AlRuCrHf (F-43m, #216), +0.8% biaxial strain in the (111) plane by PBEsol → volume per atom 15.2 Å³/atom
RhSrAs (P213, #198) by r2SCAN → volume per atom 23.2 Å³/atom
Mo2Ti3C2N3 (R3m, #160), at 16 GPa by PBEsol → volume per atom 9.3 Å³/atom
Al4Ga2ZnLa (P4/mmm, #123) by PBEsol+D3 → volume per atom 18.7 Å³/atom
Al3Zr5 (I4/mcm, #140) by GAM → volume per atom 20.3 Å³/atom
Ca2MgAsN (P4/mmm) by optB86b-vdW → volume per atom 19.1 Å³/atom
HCl (Pnma), at 3 GPa by rev-vdW-DF2 → volume per atom 14.7 Å³/atom; vs observed: HCl (Cmc21) at ambient pressure: volume 19.77 Å³/atom (diffraction)
CdMgLi2N2 (R3m, #160) by PBEsol → volume per atom 11.3 Å³/atom
C10H16N2O8Pd (P1), at 1 GPa by rVV10 → volume per atom 8.2 Å³/atom; vs observed: C10H16N2O8Pd (P1) at ambient pressure: volume 8.65 Å³/atom (200 K, diffraction)
VTiZrN3 (P3m1, #156), +2.4% biaxial strain in the (0001) plane by revTPSS → volume per atom 10.3 Å³/atom
Ru2SiGe (P21, #4) by HISS → volume per atom 13.2 Å³/atom
InZnPTe (R3m, #160) by r2SCAN → volume per atom 26.9 Å³/atom